Simulation summary

chalcopyrite magnesium silicon phosphide (space group I-42d), -1% strain applied along the [110] axis by r2SCAN meta-GGA => lowest ω_opt(Γ) (< 0 if imaginary) 130.8 1/cm, mean clamped-ion dielectric constant 7.708, n∞ (orientational average) 2.776; vs experimental value: unstrained MgSiP2 (I-42d): electronic permittivity 7.423 (single crystal, in the basal plane, ellipsometry)
FeTaO4 (space group F222) by PBEsol+DMFT => highest long-lived on-site d-electron moment in the paramagnetic (PM) phase 4.705 μ_B, maximum equal-time d-shell moment 4.731 μ_B
zirconium monogermanide (ZrGe) (space group Cmcm), biaxial ε∥ = -1.5%, (001) plane by DFT-LDA (remark: without LO-TO splitting) => highest optical phonon frequency at Γ 263 1/cm
WZnAl2 (space group I-4m2), 15 GPa by HISS => volume 13.4 A^3/atom